[r2SCAN] MgAuP in P63/mmc, external pressure of 4 GPa: mean atomic volume = 17.3 Å³/atom
[MACE-MPA-0 (machine-learned potential)] H-type lanthanum pyrosilicate, uniaxially strained by -0.8% along [010]: mean atomic volume = 13.6 Å³/atom [experimental value: unstrained La2Si2O7 (P-1): volume 13.17 Å³/atom (diffraction)]
[r2SCAN] La2Ga2In2O in I4/mmm: mean atomic volume = 24.9 Å³/atom
[MACE-MPA-0 (machine-learned potential)] PbGeTe6 in P4/mmm, (110) biaxial strain, ε = +0.8%: mean atomic volume = 32.4 Å³/atom
[PBEsol] PdNi2In in P4/mmm, (001) biaxial strain, ε = +1%: mean atomic volume = 13.7 Å³/atom
[PBEsol] CoPd5 in R32: mean atomic volume = 14.1 Å³/atom
[r2SCAN+D3(BJ)] TiPtTe4 in P2/m: mean atomic volume = 26.8 Å³/atom
[PBEsol] CdHg3Se4 in R3m: mean atomic volume = 28.8 Å³/atom